According to TASK, lithium orthoantimonate (space group I4/mmm) has a harmonic average of the effective mass of holes over crystal directions of 1.320 m₀. According to optB88-vdW+SOC, intermetallic Sc3PtMn2 (space group P4/mmm) has a net magnetic moment μ of 0.8 μB/atom. At the HSE06 level, Ge2Sn4Se5Te (space group P3m1) (+1.5% shear strain between [1-100] and [11-20]) shows a calculated direct gap E_g,dir of 0.452 eV. According to HSE06, CaB6 (space group Pm-3m) has a calculated bandgap of 0.4 eV. Experiment gives it a band gap of 1.0 eV (at X point, approximate, ARPES). According to HSE06, intermetallic Ti6Nb3FeRu2 (space group Cmmm) (remark: doubtful: it includes the strain energy of another functional's geometry) has an E_f of -0.3 eV atom⁻¹. According to SevenNet-0 (machine-learned potential), Co3IrGe4 (space group C2/m) has a K_0 of 118 GPa. According to PET-MAD-S 1.6 (machine-learned potential), ordered ZnS0.75Te0.25 (space group R3m) has an average volume per atom of 22 Å³ per atom. According to v2-sregTM, Cu3AsSe4 (space group I-42m) (under biaxial strain of +1.5% in the (110) plane) has a N(E) within ~0.2 eV of E_F of 0.307 states/eV per atom. At the MACE-MPA-0 (machine-learned potential) level, LiIr2AuO6 (lithium iridium gold oxide) (space group R3) shows a shear modulus (VRH average) of 45.31 GPa, a Hill Young's modulus E_H of 124.8 GPa, a second-order elastic constant C11 of 248.9 GPa, a second-order elastic constant C12 of 154.6 GPa, a second-order elastic constant C13 of 141.3 GPa and a second-order elastic constant C33 of 182.2 GPa. According to PBEsol, SrCuO6I (space group P-31c) (-2% biaxial strain in the (0001) plane) (remark: doubtful: the average over energy may be far from the value at the Fermi level itself, and can even change the other way) has a N(E) within ~0.4 eV of E_F of 0.557 states/eV per atom. According to SCAN+rVV10, intermetallic Mn2Sn (space group P-62m) (lattice fixed to that of Mn2Ge) has a net magnetic moment μ of 2.0 μB/atom. In the lab, unstrained Mn2Sn (P63/mmc) shows a saturation moment per atom of 0.9 μB. According to LDA, MgMoN2 (magnesium molybdenum nitride) (space group P6_3/mmc) (uniaxial strain ∥ [11-20]: +0.5%) has an average volume per atom of 9 Å³ per atom. When unstrained MgMoN2 (P63/mmc) is measured, the volume is 9.68 Å³/atom (298 K, diffraction).